First-principles data

Task: estimate the HSE result for a freestanding sheet of WTe2.
Answer: calculated band gap 1.62 eV

Q: What does LDA give for the point defect Ti_{i}⁰ in 1T-TiS2 (biaxially strained by +3% in the (0001) plane, supercell of 27 atoms, sulfur-rich) (remark: doubtful: it includes the strain energy of another functional's geometry)?
A: The formation energy is 0.89 eV.

Q: What does PBE+D3(BJ) give for a freestanding sheet of Mo2W2S5Se3 [Cm, monoclinic] (2-layer) (remark: doubtful)?
A: The ionization potential is 4.92 eV.

Q: What does r²SCAN give for the point defect V_{Sb}⁰ in CuAl2-type CrSb2 [I4/mcm, tetragonal] (24-atom host supercell)?
A: The density of states within about 0.4 eV of the Fermi level is 0.569 states/eV per atom, the spin polarisation near the Fermi level is 8.47 %, the net spin moment of the cell is 22.34 μB and the largest spin moment on one atom is 3.134 μB.

Q: What does LDA give for a freestanding sheet of δ-GaSe (1L nanosheet) (remark: doubtful: it includes the strain energy of another functional's geometry)?
A: The formation energy is -0.51 eV per atom.

Q: What does GGA-PBEsol give for LaCuSi [P63/mmc]?
A: The lattice constant a is 4.193 Å and the lattice constant c is 8.165 Å.
In the lab, LaCuSi (P63/mmc) shows a = 4.265, c = 8.154 Å (diffraction).

Q: What does r²SCAN+D3(BJ) give for a freestanding sheet of BeSnS2 [Cm, monoclinic] (4-layer) (remark: doubtful)?
A: The electron affinity is 4.74 eV.

Task: estimate the r²SCAN result for MoSiAs [P4/nmm, tetragonal].
Answer: lattice constant a 3.455 Å and lattice constant c 7.738 Å

Task: estimate the HSEsol result for a (11-20)-oriented w-BN surface [P63mc, hexagonal] (film 10.2 angstroms in thickness).
Answer: calculated smallest direct gap 5.688 eV
Experimentally, BN (hexagonal (layered), P63/mmc) has a smallest direct gap of 6.42 eV (film, 300 K, photocurrent excitation spectroscopy).

Task: estimate the MACE-MPA-0 (machine-learned potential) result for the point defect Hf_{Zr} in B33 NiZr (1 of 12 replaced).
Answer: substitution energy -0.14 eV

Q: What does PBE+D3(BJ) give for the point defect V_{Se}⁰ (site 2 of 3) in Mo4S3Se3Te2 [Pm, monoclinic] (supercell size: 24 atoms, reference: pure elements)?
A: The formation energy is 3.14 eV.

Q: What does HSE give for K2ClBr [R-3m, rhombohedral]?
A: The calculated smallest direct gap is 6.140 eV.